Calculated properties

## Zn25Cd2 (C2/m), close pair
HSEsol results
remark: doubtful: it includes the strain energy of another functional's geometry
pair binding energy (negative = bound): 0.032 eV

## AgAl5Ni4 (P4/mmm), (1 0 1) slab, 11.3 Å film
TM results
density of states within about 0.2 eV of the Fermi energy: 0.463 states/eV per atom

## MgPb6S7 (P-1), S-site Te (Te_S) (site 4 of 4), 1 in 14
DFT (PBEsol) results
energy of substitution: 0.86 eV

## 3C-CSi
hybrid DFT (HSE06) results
computed largest spacing between adjacent energy levels near the Fermi level: 2.224 eV
computed energy gap between occupied and unoccupied states: 2.224 eV
observed: band gap 2.36 eV (3C, 298 K)

## Na2O6TeTi (R-3)
DFT (r2SCAN) results
cell volume per atom: 11.0 Å3/atom

## Al6OsReU4 (P-3m1), (10-10) slab, 4.5 Å film
DFT (PBEsol) results
remark: doubtful: the cells may differ in a second way, such as a distortion that only some of them made, so their differences needn't come from the stated change
magnetic moment: 0.45 μB per atom

## TiIrO4, (110) film, about 9 Å thick ({100} on the underlying tetragonal axes), with S for the outermost O
DFT (PBEsol) results
density of states within about 0.2 eV of the Fermi energy: 0.522 states/eV per atom

## Al3CoCu2 (P3m1), neutral vacant Al site (Va_Al) (next to 9 Al and 3 Cu), 54-atom cell, from the pure elements
DFT (r2SCAN) results
formation energy: 1.03 eV

## Ba2HN (P-3m1), N-site C (C_N), 1 in 9
DFT (r2SCAN) results
cell parameter a: 3.927 Å
c-axis lattice parameter: 6.943 Å
average nearest-neighbor distance at the 6-coordinate dopant site: 2.812 Å
volumetric strain based on volume per atom: 0.835 %

## O8V2Zn3 (Cmce), vanadium-site Fe (Fe_V), 1 in 4
hybrid DFT (HSE06) results
computed largest spacing between adjacent energy levels near the Fermi level: 2.270 eV
computed energy gap between occupied and unoccupied states: 2.270 eV
net spin magnetic moment per cell: 3 Bohr magnetons
highest spin moment of any atom: 2.378 Bohr magnetons
observed: undoped O8V2Zn3 (Cmce): band gap 2.96 eV (powder, UV-vis absorption edge with integrating sphere)

## Cu2HgSe2SnTe2 (C2), Se-site Bi (Bi_Se), 1 in 8
DFT (PBEsol) results
energy of substitution: 1.21 eV

## MgMnSi (P4/nmm), neutral Mn vacancy, 24-atom cell, from the pure elements
DFT (r2SCAN) results
remark: doubtful
formation energy: 1.64 eV

## Ge4Si (C2/m), neutral Ge vacancy (site 4 of 4), 30-atom cell, Si-rich
DFT (PBEsol) results
formation energy: 2.57 eV

## ordered CuIn0.5Al0.5O2 (Pmma)
DD-r²SCANH results
computed largest spacing between adjacent energy levels near the Fermi level: 2.913 eV
computed energy gap between occupied and unoccupied states: 2.913 eV

## AgBaSi (P213), (0 0 1) slab, 13.6 Å film
DFT (PBEsol) results
γ_surf: 0.84 J/m^2

## CHf2Pb MAX phase, (11-20) slab, 6.7 Å film
DFT (r2SCAN) results
average nearest-neighbor distance: 2.395 Å
distance between the top and bottom atomic planes of the slab: 5.232 Å
minimum distance between any two atoms: 2.137 Å

## AgScSrTe3 (P21/m)
DFT (r2SCAN) results
directionally averaged hole effective mass (harmonic mean): 0.375 mₑ

## BaLa2Te4 (Cmcm), Te-site Bi (Bi_Te) (next to 2 Ba and 2 La), 1 in 16
r²SCAN+D3(BJ)-ATM results
net spin magnetic moment per cell: 1 Bohr magnetons
highest spin moment of any atom: 0.472 Bohr magnetons

## Al2In2N3P (Pm), neutral vacant N site (Va_N) (site 1 of 3), 32-atom cell
DFT (r2SCAN) results
average outward displacement of the defect's nearest neighbors: -0.036 Å
largest displacement of a host atom: 1.566 Å

## NaSr3PbB3N6 (R-3m)
DFT (r2SCAN) results
ρ_calc: 4.712 g/cm^3
average nearest-neighbor distance: 1.810 Å
cell parameter a: 10.64 Å
c-axis lattice parameter: 6.574 Å
average bond length from Sr to its 6 closest atoms: 2.708 Å
average bond length from Pb to its 6 closest atoms: 2.771 Å

## Mg6Sn5Bi (Immm), (001) surface, 14.5 Å film
DFT-LDA results
remark: doubtful: it includes the strain energy of another functional's geometry
γ_surf: 0.58 J/m^2

## FeGaPt3 (C2/c), (0 0 1) slab, 6.6 Å film
hybrid DFT (HSE06) results
remark: doubtful
electron spin polarization in an energy window around E_F: 26.08 %

## Al2Ni3 (Fdd2), (1 0 0) slab, 6.3 Å film
DFT (PBEsol) results
remark: doubtful: the cells may differ in a second way, such as a distortion that only some of them made, so their differences needn't come from the stated change
electron work function: 4.84 eV

## Cd5Mg2STe6 (Cm), neutral vacant Te site (Va_Te) (site 1 of 6), 28-atom cell
evGW0@r²SCAN results
computed largest spacing between adjacent energy levels near the Fermi level: 2.096 eV
computed energy gap between occupied and unoccupied states: 2.096 eV